formula	symmetry	system	theory	remark	calculated energy gap [eV]	experiment
Al1 Ga2 P3	P3m1	under biaxial strain of +1% in the (0001) plane	HSE06@PBE	-	2.19	-
PtPd3Si4	Pm	+2.4% biaxial strain in the (010) plane	PBE	-	0.00	-
ZnGa2S2Se2	C2	-	PBE	-	1.83	-
GaAlO3	Cm	at 5 GPa	PBE	-	3.13	GaAlO3 (alloy, R-3c): band gap 6.45 eV (film, XPS energy-loss onset)
cubic titanium(IV) oxide	Fm-3m	-	PBEsol	-	1.09	TiO2 (phase not stated): band gap 3.2 eV
O9 Pb3 Ti1 Zr2	Amm2	under biaxial strain of -3% in the (100) plane	r2SCAN0	doubtful: the step to a band edge, which was taken from another method's bands, may not hold here	5.02	-
lead hafnium oxide	P4mm	-	HSEsol	-	3.18	PbHfO3 (perovskite, Pbam): band gap 3.4 eV (optical measurement)
Ga7AlP8	P3m1	-	r²SCAN	-	1.78	-
Mo1 Se1 Te1	R3m	-	PBE0@PBE	-	1.57	-
molybdenum sulfoselenide	P-3m1	uniaxial [11-20] strain of -0.5%	HSE06@PBE	-	1.11	MoSeS (P3m1): optical gap 1.68 eV (film, 1 layer, photoluminescence)
Al1 As2 Ga1	P3m1	+1.5% equibiaxial strain in (0001), other strain components zero	PBEsol	-	0.63	-
Hg1 I4 Zn1	P-4m2	-	PBE0	-	3.17	-
wolframite-type InVO4	P2/c	-	PBE0	-	3.70	-
Hf3Zr2S10	-	sheet, +0.5% uniaxial strain along a shortest lattice vector	RPBE	-	1.28	-
O8 Si1 Sn3	R-3	-	GW (G0W0 from PBE)	-	2.60	-
indium(II) sulfide	-	two-dimensional (2D) nanosheet, +2.4% uniaxial strain along the shortest lattice vector, other dimensions fixed	HSE06	-	2.63	-
Ga3As2N	Cc	-	PBE0@PBE	-	1.51	-
Au1 Co4 Ga1 S8	F-43m	pressurized to 4 GPa	B3LYP	-	2.01	-
AlB3N4	P-43m	-	PBEsol	-	3.43	-
Al1 Ga3 N4	P-43m	-	HSE06@PBE	-	3.40	Al0.25Ga0.75N (alloy, amorphous): optical gap 4.1 eV (film, from transmission cutoff near 300 nm, UV-visible transmission)
CuAu-ordered copper indium ditelluride	-	-	B3PW91	-	0.70	CuInTe2 (chalcopyrite, I-42d): band gap 0.95 eV (298 K)
LaCrO3	Pnma	spins ferromagnetic	HSE06	-	3.60	LaCrO3 (Pnma): band gap 3.21 eV (powder)
S1 Se1 V1	-	two-dimensional (2D) nanosheet, constrained to the TiSSe lattice	RPBE	-	0.00	-
Al1 Ga1 N2	R3m	-	PBE+rVV10L	-	2.53	-